At the DFT (r2SCAN) level, Zr2MnSi2 (space group P4/mbm) shows a maximum local magnetic moment of 3.42 Bohr magnetons, a volume magnetization μ0M of 0.37 T, a spin polarization ratio at the Fermi energy (absolute value) of 39 % and a ferromagnetic stabilization energy relative to the lowest competing magnetic order of 45.2 meV per magnetic atom.
At the DFT (r2SCAN) level, hexagonal ScPtAl (space group P-6m2, no. 187) shows a net magnetic moment μ of 0.0 Bohr magnetons per atom.
At the r2SCAN+rVV10 level, monoclinic BaSi3P2S4 (space group C2, no. 5) shows a density of 3.01 g cm⁻³ and a cohesive energy of 4.54 eV/atom.
According to DFT (r2SCAN), orthorhombic La2Co3 (space group Cmce, no. 64) has a maximum local magnetic moment of 1.64 Bohr magnetons, a volume magnetization μ0M of 0.00 T, a spin polarization ratio at the Fermi energy (absolute value) of 0.0 % and a ferromagnetic stabilization energy relative to the lowest competing magnetic order of -33 meV per magnetic atom. Measurements on it find an ordered moment of 0.35 μB (powder, for Co, neutron diffraction).
According to DFT (r2SCAN), orthorhombic CaEr6Rh2Po2 (space group Imm2, no. 44) (element: F) (remark: 4f levels left out) has a mean fluorine binding energy at interstitial sites of 6.05 eV, a relative volume change on filling with fluorine of 1.6 %, a fluorine atoms accommodated per host formula unit of 2, a decomposition energy after filling with fluorine (negative if stable) of 57 meV atom⁻¹ and an average binding energy per inserted F atom of 6.05 eV.
At the DFT (r2SCAN) level, tetragonal SnTcO4 (space group I4_1md, no. 109) shows a maximum local magnetic moment of 1.67 Bohr magnetons, a volume magnetization μ0M of 0.00 T and a ferromagnetic stabilization energy relative to the lowest competing magnetic order of -116 meV per magnetic atom.
At the DFT (r2SCAN) level, monoclinic RbAg3Se2 (space group C2/m, no. 12) shows a density of 6.24 g cm⁻³, an energy relative to competing phases of -14 meV atom⁻¹ and a cohesive energy of 2.92 eV/atom.
According to DFT-PBE, tetragonal CaCo2Si2 (space group I4/mmm, no. 139) has a ΔEf of -0.6 eV/atom.